epsilon-TiH2 [I4/mmm], O substituting for H, 12.5% O / r2SCAN / lattice parameter a 3.187 Å / cell length c 4.482 Å / mean dopant-site bond length (CN = 10) 2.135 Å / per-atom volume change ΔV/V0 6.493 %
cubic TaSTe [F-43m, no. 216] / PBE / lattice parameter a 10.64 Å / mass per unit volume 7.521 g cm⁻³ / avg. NN distance rNN 2.596 Å / shortest interatomic distance d_min 2.430 Å
GaBAs2 [R3m], Si substituting for Ga, 1 in 7 / PBEsol / lattice parameter a 3.672 Å / mean dopant-site bond length (CN = 4) 2.339 Å / per-atom volume change ΔV/V0 -0.965 %
orthorhombic ordered Ge0.5Si0.5O2 [C2221, no. 20] / PBE / lattice parameter a 7.180 Å / unit-cell parameter b 7.189 Å / cell length c 7.114 Å / mass per unit volume 2.979 g cm⁻³ / avg. NN distance rNN 1.655 Å / shortest interatomic distance d_min 1.635 Å
trigonal S [P3121, no. 152], substitutional arsenic dopant (As_S), 1-in-24 doping, with +1.5% equibiaxial strain parallel to (0001) / LDA / lattice parameter a 4.392 Å / cell length c 4.345 Å / mean dopant-site bond length (CN = 2) 2.267 Å / per-atom volume change ΔV/V0 -0.114 %
orthorhombic Ca2In2O5 [Ima2, no. 46], mercury-on-indium substitution (Hg_In) (4-fold site), on 1 of 8 sublattice sites / PBE / lattice parameter a 15.40 Å / unit-cell parameter b 5.944 Å / cell length c 5.793 Å / mean dopant-site bond length (CN = 4) 2.301 Å / per-atom volume change ΔV/V0 0.804 %
monoclinic TiSiN2O [Cc, no. 9], chlorine-on-oxygen substitution (Cl_O), with 16.7% chlorine / PBEsol / lattice parameter a 9.748 Å / unit-cell parameter b 5.837 Å / cell length c 5.069 Å / mean dopant-site bond length (CN = 2) 2.291 Å / per-atom volume change ΔV/V0 2.266 %
GeSb2Se2Te2, sheet / rVV10 / lattice parameter a 4.184 Å / thickness d from the bottommost to the topmost atom 11.00 Å
HfZrO4 [C2/m] / PBE / lattice parameter a 11.44 Å / unit-cell parameter b 4.025 Å / cell length c 8.050 Å / conventional-cell β 110.6 °
MgSn3O4, sheet / PBEsol / lattice parameter a 3.878 Å / unit-cell parameter b 7.553 Å / avg. NN distance rNN 2.094 Å / thickness d from the bottommost to the topmost atom 2.383 Å / average distance from Mg to its 4 nearest neighbors 1.987 Å
hexagonal CaGaGe [P63/mmc, no. 194] / PBEsol / lattice parameter a 4.221 Å / cell length c 16.87 Å [observed: a = 4.225, c = 17.315 Å (diffraction)]
orthorhombic WMoC [P21212, no. 18] / r2SCAN / lattice parameter a 4.723 Å / unit-cell parameter b 5.206 Å / cell length c 6.064 Å
1T-TaSe2, titanium-on-tantalum substitution (Ti_Ta), 1-in-9 doping, with -3% equibiaxial strain parallel to (0001) / PBE+D3(BJ) / lattice parameter a 3.337 Å / cell length c 6.221 Å / mean dopant-site bond length (CN = 6) 2.531 Å / per-atom volume change ΔV/V0 -0.526 %
trigonal ordered AlTe0.25Se0.25S0.5 [P3m1, no. 156], mercury-on-aluminum substitution (Hg_Al) (site 1 of 4), on 1 of 16 sublattice sites / PBE+D3(BJ) / lattice parameter a 3.737 Å / cell length c 15.98 Å / mean dopant-site bond length (CN = 4) 2.647 Å / per-atom volume change ΔV/V0 -0.659 %
4H-SiC [P63mc, no. 186], aluminum-on-silicon substitution (Al_Si) (site 1 of 2), on 1 of 16 sublattice sites / r2SCAN / lattice parameter a 3.084 Å / cell length c 10.13 Å / mean dopant-site bond length (CN = 4) 1.973 Å / per-atom volume change ΔV/V0 1.036 %
trigonal Hg3SeTe2 [P3m1, no. 156] / PBEsol / lattice parameter a 4.521 Å / cell length c 11.06 Å / mass per unit volume 7.938 g cm⁻³ / avg. NN distance rNN 2.739 Å / shortest interatomic distance d_min 2.659 Å